DFT results

NiPdIn2 [Pmmm], Pmmm order; PBEsol; calculated band gap: 0.00 eV
GdPd2Si2 [I4/mmm], -1.5% uniaxial strain along [001]; HSE03; calculated band gap: 0.00 eV
Cu2ZnPbTe4 [Aem2], on the lattice of Cu2ZnGeTe4; HSE06; calculated band gap: 0.00 eV
CoCu2O3 [Cmmm]; PBEsol (remark: not the ground state); calculated band gap: 0.00 eV; vs lab value: CoCu2O3 (Pmmn): band gap = 1.34 eV (nanostructure, diffuse reflectance)
Zn2Ge3 [C2/m]; HSE12s; calculated band gap: 0.00 eV
Sn2Zn5S7 [R3m]; HSE06; calculated band gap: 0.27 eV
Rb2TiWN4 [I-4], +2% biaxial strain in the (001) plane; r²SCAN; calculated band gap: 1.99 eV
CuSc2AlO5 [P3m1]; HSE06; calculated band gap: 1.49 eV